Computed values

formula & space group & measured & method & volume [Å³/atom] \\
\hline
Th2Sb & I4/mmm & - & r²SCAN & 30.7 \\
Rb$_2$PdCr$_9$S$_{16}$ & P1, #1 & - & r²SCAN & 19.1 \\
CsBiCoO$_4$ & P6$_3$, #173 & - & r2SCAN+U & 21.1 \\
barium chromate(V) & R-3m, #166 & volume = 15.74 Å³/atom (diffraction) & r²SCAN & 15.7 \\